| Crystal | Symmetry | Case | experimental value | Method | Remark | Highest optical phonon frequency at Γ [cm^-1] |
|---|---|---|---|---|---|---|
| TiSiO4 | Cmmm | +0.5% equibiaxial strain in (010) | - | rigid-ion Morse (force field) | without LO-TO splitting | 945 |
| NbAs | I41md | -2.4% biaxial strain in the (001) plane | unstrained NbAs (non-centrosymmetric body-centred tetragonal (NbAs type), I41md): highest zone-centre phonon 268.2 cm⁻¹ (single crystal, 300 K, polarized micro-Raman) | PBEsol | without LO-TO splitting | 289 |
| LaCu2In | Fm-3m | -4.5% uniaxial strain along [111] | - | WC | without LO-TO splitting | 186 |
| RuNiGeSi | P2_1/m | - | - | PET-OMat-S (machine-learned potential) | without LO-TO splitting | 404 |
| 2H-InAs | - | - | InAs (P63mc): highest zone-centre phonon 217.2 cm⁻¹ (nanostructure, 78 K, Raman scattering) | LDA | without LO-TO splitting | 220 |
| HfO2 | P42/nmc | -2% biaxial strain in the (110) plane | unstrained HfO2 (P21/c): highest zone-centre phonon 773 cm⁻¹ (Raman scattering) | PBE | without LO-TO splitting | 676 |
| Cs2ClBr | P4/mmm | - | - | PBE | without LO-TO splitting | 112 |
| Ga2AlAs3 | Imm2 | +2% biaxial strain in (001), no Poisson relaxation | - | GFN1-xTB (tight binding) | without LO-TO splitting | 301 |
| Li3Pb | Fm-3m | - | - | PBEsol | without LO-TO splitting | 345 |
| ScInN2 | P4/mmm | -0.5% uniaxial strain along [110] | - | r2SCAN | without LO-TO splitting | 524 |
| ThCu2H2 | P6/mmm | - | - | PBEsol | without LO-TO splitting | 968 |
| MgHgSeTe | R3m | uniaxial strain ε = -3% along [1-100] | - | MACE-MPA-0 (machine-learned potential) | without LO-TO splitting | 229 |